compound & space group & system & method & remark & result & experimental value \\
\hline
ZrTi2Pt3Si3 & P3m1 & -2% biaxial strain in the (0001) plane & HLE16 & - & hole mass (harmonic mean over directions) 0.730 m_e & - \\
monoclinic nickel(II) tungstate & - & at 8 gigapascals & HSE06 hybrid DFT & - & magnetic moment 0.3 μB per atom & - \\
silicon carbide (SiC) & No. 156 & - & HSE06 hybrid DFT & - & calculated band gap 2.6 eV & SiC (α, P63mc): band gap = 3.03 eV (0 K, indirect) \\
Ta7Nb3 & No. 12 & - & BEEF-vdW & - & volume 18 Å³ per atom & - \\
SnIn2Cu5 & No. 139 & lattice fixed to that of Ag5In2Sn & DFT (PBEsol) & doubtful & density of states within about 0.2 eV of the Fermi level 0.367 states/eV per atom & - \\
KLiTeBr4Cl2 & C2 & - & DFT-LDA & - & electron effective mass 1.00 electron masses & - \\
ErZrCo2 & Fm-3m & +1.5% biaxial strain in the (110) plane & HSE06 hybrid DFT & - & volume 18 Å³ per atom & - \\
Ca2MoO5 & C2 & - & DFT (PBEsol) & - & volume 15 Å³ per atom & - \\
indium(III) arsenide (InAs) & No. 225 & lattice fixed to that of InSb & HSE06 hybrid DFT & - & calculated band gap 0.0 eV & unstrained InAs (F-43m): band gap = 0.36 eV \\
Mo2Y2O7 pyrochlore & - & - & r2SCAN meta-GGA & - & lattice constant a 10.28 Å; density 5.899 g/cm³; mean distance to the nearest neighbour 2.079 Å; shortest distance from Y to its first shell of neighbours 2.225 Å; longest distance from Y to its first shell of neighbours 2.471 Å & a = 10.23 Å (diffraction) \\
AlOs8 & No. 139 & - & optB88-vdW & - & density of states within about 0.2 eV of the Fermi level 1.142 states/eV per atom & - \\
InAu6Sb & No. 25 & -3% [100] uniaxial strain & DFT (PBEsol) & - & energy relative to the unstrained cell 2.392 meV/atom; uniaxial stress, positive in tension -1.192 GPa & - \\